- zinc blende GaP [F-43m]: LDA calculated bandgap energy 1.37 eV [measured: band gap 2.34 eV (zinc blende, 10 K)]
- 2H-SiGe: PBE calculated bandgap energy 0.39 eV [measured: Si0.5Ge0.5 (alloy, amorphous): optical gap 1.43 eV (film, hydrogenated a-Si,Ge:H, about 50 at.% Ge, magnetron sputtered, Tauc plot)]
- tetragonal SmMn<sub>2</sub>Si<sub>2</sub> [I4/mmm], biaxially strained by -1% in the (001) plane: r2SCAN calculated bandgap energy 0.00 eV
- tetragonal Ba<sub>2</sub>TiSnO<sub>6</sub> [P4/mmm]: PBEsol+U calculated bandgap energy 1.79 eV
- trigonal Mo<sub>2</sub>SeTe<sub>3</sub> [P3m1], biaxially strained by +2.4% in the (0001) plane: HSE06@PBE calculated bandgap energy 0.80 eV
- trigonal WMoS<sub>4</sub> [P-3m1]: HSE06@PBE calculated bandgap energy 1.38 eV [measured: WMoS4 (alloy, P63/mmc): band gap 1.4 eV (photoluminescence at ambient conditions)]
- SnSSe, sheet: WC calculated bandgap energy 0.89 eV
- rhombohedral MgZnSe<sub>2</sub> [R3m]: PBEsol calculated bandgap energy 1.57 eV
- tetragonal Li<sub>2</sub>PbWO<sub>6</sub> [P4/m]: WC calculated bandgap energy 0.25 eV
- BiSb<sub>3</sub>Te<sub>6</sub>, sheet: PBE calculated bandgap energy 0.72 eV
- tetragonal HfZrGe<sub>2</sub>O<sub>8</sub> [I-4], under an applied pressure of 10 GPa: PBE calculated bandgap energy 4.07 eV
- trigonal TiO<sub>2</sub> [P3<sub>1</sub>21], ε_[0001] = +1%, uniaxial: HSE06 calculated bandgap energy 4.87 eV [measured: unstrained TiO2 (phase not stated): band gap 3.0 eV (298 K)]